Ga2 In1 N3 (No. 186) | PBEsol+D3(BJ) (remark: doubtful: it includes the strain energy of another functional's geometry) | energy of formation: -0.36 eV/atom
MnCoPt6 (P4mm) | SevenNet-l3i5 (machine-learned potential) | energy of formation: -0.22 eV/atom
Ge1 Hf2 O8 Si1 (No. 119) | r²SCAN | energy of formation: -3.20 eV/atom
Ge7 Sn1 (No. 38) | PBE | energy of formation: 0.03 eV/atom
Y-124 (Ba2YCu4O8) | rev-vdW-DF2 (remark: doubtful: it includes the strain energy of another functional's geometry) | energy of formation: -1.87 eV/atom
Cd1 P1 Pt2 Y1 (No. 129) | r²SCAN | energy of formation: -0.71 eV/atom
Pb2NbTiO6 (P4mm) | LDA (remark: doubtful) | energy of formation: -2.60 eV/atom
Bi1 Sb1 (No. 225) | PBEsol | energy of formation: 0.03 eV/atom
Ba2 Co1 Ga1 O5 (No. 46) | PBE+U | energy of formation: -2.35 eV/atom
alpha-GeTe (R3m) | rev-vdW-DF2 | energy of formation: -0.11 eV/atom; vs observed: formation enthalpy = -33.5 kJ/mol
HfNbGe2O8 (P-4m2) | LDA (remark: doubtful: it includes the strain energy of another functional's geometry) | energy of formation: -2.56 eV/atom
Cd2 Cl1 P1 (No. 99) | r²SCAN (remark: doubtful: it includes the strain energy of another functional's geometry) | energy of formation: -0.43 eV/atom
FeIrP (Amm2) | MACE-MPA-0 (machine-learned potential) | energy of formation: -0.37 eV/atom
Hf2 N1 S1 (No. 25) | MACE-MPA-0 (machine-learned potential) | energy of formation: -1.31 eV/atom
In8P3As5 (Pm), Pm order with 42% unlike pairs | SevenNet-0 (machine-learned potential) | energy of formation: -0.22 eV/atom
Dy3CrPt2Sb3 (I41md) | PBE | energy of formation: -0.72 eV/atom
Si4SSe7 (C2) | LDA | energy of formation: -0.42 eV/atom
Ga1 Nb1 S4 (No. 10) | PBE+D3(BJ) | energy of formation: -0.77 eV/atom
As2 Se1 Te2 (No. 160) | PBE+D3(BJ) | energy of formation: -0.04 eV/atom
Pd1 Si4 Ti2 Zr1 (No. 6) | revPBE (remark: doubtful: it includes the strain energy of another functional's geometry) | energy of formation: -0.57 eV/atom
Ca1 O4 Sr1 (No. 12) | PBEsol | energy of formation: -1.99 eV/atom
Ba2 Fe1 Ni1 O6 (No. 123) | PBE | energy of formation: -1.65 eV/atom
C3 Ge3 Hf1 Si5 (No. 156) | PBE (remark: doubtful: it includes the strain energy of another functional's geometry) | energy of formation: 0.15 eV/atom
Ga2NBr (P3m1) | r²SCAN (remark: doubtful: it includes the strain energy of another functional's geometry) | energy of formation: -0.23 eV/atom
Br4 Cu5 F1 (No. 139) | PBEsol | energy of formation: -0.26 eV/atom
Cu2 O5 Zn3 (No. 160) | LDA (remark: doubtful) | energy of formation: -1.27 eV/atom
Ca1 Cl1 H1 (No. 194) | PBE | energy of formation: -1.45 eV/atom; vs observed: Ca1 Cl1 H1 (P4/nmm): formation enthalpy = -504.2 kJ/mol (at 298 K)
Nb2S3Se (P3m1) | SevenNet-0 (machine-learned potential) (remark: doubtful: it includes the strain energy of another functional's geometry) | energy of formation: -0.94 eV/atom
C1 Si1 (No. 194) | SCAN (remark: doubtful: it includes the strain energy of another functional's geometry) | energy of formation: 0.51 eV/atom; vs observed: C1 Si1 (phase not stated): formation enthalpy = -65.3 kJ/mol, or -0.338 eV/atom (298 K)
AlI3O9 (P63) | SevenNet-0 (machine-learned potential) | energy of formation: -0.91 eV/atom
Hf1 O4 W1 (No. 65) | LDA (remark: doubtful: it includes the strain energy of another functional's geometry) | energy of formation: -2.92 eV/atom
Ba1 Nb3 O9 Sr2 (No. 123) | SevenNet-0 (machine-learned potential) | energy of formation: -2.80 eV/atom